First-principles data

## Al$_{3}$GaP$_{2}$As$_{2}$ (Pm)
PBEsol results
density: 3.487 g/cm³
mean distance to the nearest neighbour: 2.387 Å
lattice constant a: 6.457 Å
lattice constant b: 3.929 Å
lattice constant c: 6.803 Å
β of the conventional cell: 90.04 °

## K2PbP3 (R-3m)
r2SCAN results
density: 4.351 g/cm³
mean distance to the nearest neighbour: 3.081 Å
lattice constant a: 5.826 Å
lattice constant c: 14.73 Å
mean distance from Pb to its 6 nearest neighbours: 2.976 Å
mean distance from P to its 6 nearest neighbours: 2.934 Å

## WAu (Pm$\bar{3}$m)
PBEsol results
remark: doubtful
density: 19.27 g/cm³

## SnPbSi4C3Ge3 (Cm)
r2SCAN results
density: 5.519 g/cm³
mean distance to the nearest neighbour: 2.085 Å
lattice constant a: 19.68 Å
lattice constant b: 3.423 Å
lattice constant c: 6.191 Å
β of the conventional cell: 93.08 °

## Na$_{2}$BiSbO$_{6}$ (R3)
r2SCAN results
density: 5.771 g/cm³
mean distance to the nearest neighbour: 2.079 Å
lattice constant a: 5.458 Å
lattice constant c: 15.82 Å
mean distance from Sb to its 6 nearest neighbours: 2.007 Å
mean distance from Bi to its 6 nearest neighbours: 2.122 Å

## Al$_{4}$Sb$_{3}$N (P$\bar{4}$3m)
PBE results
density: 4.298 g/cm³
mean distance to the nearest neighbour: 2.263 Å
lattice constant a: 5.731 Å
mean distance from Al to its nearest neighbour: 2.018 Å

## Ti2WSi5Ge (C2)
r2SCAN results
density: 6.490 g/cm³
mean distance to the nearest neighbour: 2.539 Å
lattice constant a: 4.724 Å
lattice constant b: 8.193 Å
lattice constant c: 6.514 Å
β of the conventional cell: 90.04 °

## weberite-type Na$_{2}$NiGaF$_{7}$
PBEsol results
remark: not the ground state
density: 3.780 g/cm³
mean distance to the nearest neighbour: 1.990 Å
lattice constant a: 7.128 Å
lattice constant b: 10.20 Å
lattice constant c: 7.432 Å
mean distance from Ga to its 6 nearest neighbours: 1.903 Å
expt.: a = 7.181, b = 10.243, c = 7.426 Å (powder, on the paper's own axes)

## Ba2SrCdGe4Si (Cm)
PBEsol results
density: 5.653 g/cm³
mean distance to the nearest neighbour: 2.810 Å
lattice constant a: 12.52 Å
lattice constant b: 4.344 Å
lattice constant c: 9.041 Å
β of the conventional cell: 108.6 °

## ScCdSn (P-62m)
PBEsol results
density: 6.809 g/cm³
mean distance to the nearest neighbour: 2.866 Å
lattice constant a: 7.490 Å
lattice constant c: 4.158 Å
mean distance from Cd to its 12 nearest neighbours: 3.174 Å

## Ta$_{3}$SeS$_{3}$ (Cm)
PBE results
density: 9.318 g/cm³
mean distance to the nearest neighbour: 2.501 Å
lattice constant a: 13.83 Å
lattice constant b: 3.296 Å
lattice constant c: 6.180 Å
β of the conventional cell: 114.7 °

## ScOs$_{2}$ (P6$_{3}$/mmc)
r2SCAN results
density: 14.23 g/cm³
mean distance to the nearest neighbour: 2.693 Å
lattice constant a: 5.166 Å
lattice constant c: 8.590 Å
mean distance from Sc to its 16 nearest neighbours: 3.077 Å
expt.: a = 5.179, c = 8.484 Å (hexagonal Laves C14, MgZn2-type, 300 K, powder XRD)

## LaAlTa$_{2}$O$_{8}$ (Cm)
r2SCAN results
density: 6.287 g/cm³
mean distance to the nearest neighbour: 1.917 Å
lattice constant a: 12.70 Å
lattice constant b: 3.870 Å
lattice constant c: 7.595 Å
β of the conventional cell: 111.9 °

## Zr$_{3}$SnO$_{8}$ (R$\bar{3}$)
PBEsol results
density: 6.268 g/cm³
mean distance to the nearest neighbour: 2.084 Å
lattice constant a: 7.242 Å
lattice constant c: 9.107 Å
mean distance from Sn to its 6 nearest neighbours: 2.079 Å
mean distance from Zr to its 6 nearest neighbours: 2.121 Å

## GeC$_{3}$Si$_{16}$ (P1)
PBE results
density: 2.718 g/cm³
mean distance to the nearest neighbour: 2.117 Å
lattice constant a: 6.319 Å
lattice constant b: 7.270 Å
lattice constant c: 8.125 Å
mean distance from Ge to its 4 nearest neighbours: 2.365 Å

## A15 Nb$_{3}$Pb (Pm$\bar{3}$n)
PBEsol results
density: 10.82 g/cm³
mean distance to the nearest neighbour: 2.730 Å
lattice constant a: 5.303 Å
mean distance from Pb to its 12 nearest neighbours: 2.965 Å
expt.: a = 5.333 Å (diffraction)